compound	space group	case	experimental value	functional	volume per atom [Å^3/atom]
LuGa3	Pm-3m	-	volume 18.11 Å³/atom (diffraction)	r2SCAN meta-GGA	18
La<sub>5</sub>I	P-3m1, #164	-	-	r2SCAN meta-GGA	38
Cs<sub>2</sub>Ba<sub>2</sub>Te<sub>3</sub>	I2<sub>1</sub>3, #199	-	-	r2SCAN meta-GGA	45
TiTeSe	P3m1	-	-	optB86b-vdW	25
YZrRe4	P-3m1	-	-	GGA-PBE	18
copper(I) vanadate	I-42m, #121	-	-	r2SCAN+rVV10	11
BaPd<sub>2</sub>As<sub>2</sub>	P4/mmm, #123	-	-	r2SCAN meta-GGA	22
lutetium tungstate	R-3c, #167	-	-	r2SCAN meta-GGA	21
NiAs-type MgTe	P63/mmc	-	MgTe (P63mc): volume 33.00 Å³/atom (diffraction)	r2SCAN meta-GGA	26
AcSBr	R-3m	no spin	-	r2SCAN+rVV10	34
Ba2CuNiN2	P21/m	no spin	-	r2SCAN meta-GGA	21
TlCu<sub>3</sub>O<sub>2</sub>	P-3m1, #164	-	-	r2SCAN+rVV10	15
ThBeAsN	P4/nmm, #129	-	-	HSE06+D3	16
Sr<sub>3</sub>Pd<sub>2</sub>As<sub>2</sub>	Imm2, #44	-	-	r2SCAN meta-GGA	26
NbSb2	C2/m	-	volume 22.25 Å³/atom (130 K, diffraction)	r2SCAN meta-GGA	23
UNbO5F	P-1	-	-	r2SCAN+rVV10	14